Simulation summary

wurtzite BeO (P63mc), +2.4% biaxial strain in the (10-10) plane by GW (G0W0 from LDA) => calculated band gap Eg 10.10 eV [experiment: unstrained BeO (wurtzite, P63mc): band gap = 10.6 eV]
MoN (P63/mmc, no. 194), under uniaxial strain of +1.6% in the [0001] direction by MACE-MPA-0 (machine-learned potential) => volume per atom 10.0 Å3/atom [experiment: unstrained MoN (P63mc): volume = 10.01 Å³/atom (diffraction)]
chalcopyrite LiInTe2, ε_biax = +1.5% in the (001) plane by GGA-PBEsol => volume per atom 33.3 Å3/atom
RhPtAl2 (P4/mmm, no. 123) by SevenNet-0 (machine-learned potential) (remark: doubtful: it relaxed to a cell whose proportions differ from the given one's by over 8%) => heat of formation -1.07 eV atom⁻¹
Mo2Se3Te (P3m1, no. 156), ε_biax = -3% in the (0001) plane by PET-OMAD-S+D3(BJ) (machine-learned potential) => lowest Γ-point phonon frequency excluding acoustic modes (imaginary reported as negative) 33.08 cm^-1
GaAl2N3 (P3m1), -0.75% biaxial strain in the (10-10) plane by GLLB-SC (remark: doubtful) => harmonic average of the effective mass of holes over crystal directions 0.640 m0
GaAlAs2 (P3m1, no. 156), ε_biax = +1.5% in the (0001) plane by GGA-PBEsol => CBM effective mass 0.09 m0
Mg3Sb2 (P-3m1) by r²SCAN+D3(BJ) => stiffness matrix element C33 90.98 GPa, stiffness matrix element C44 18.44 GPa, Poisson's ratio (Hill) 0.307, speed of sound (longitudinal, polycrystalline) 4.340 km/s, polycrystalline shear wave velocity 2.291 km/s, θD from elastic constants 258.8 K [experiment: longitudinal speed of sound = 3.79 km/s, transverse speed of sound = 1.98 km/s, Debye temperature = 241 K (single crystal, calorimetric, T^3 term of low-temperature heat capacity)]